formula & space group & functional & volume [Å³ per atom] & lab value \\
\hline
AlTaO₄ & Cmmm & PET-OMat-S (machine-learned potential) & 10.6 & AlTaO4 (C2/m): volume 11.73 Å³/atom (diffraction) \\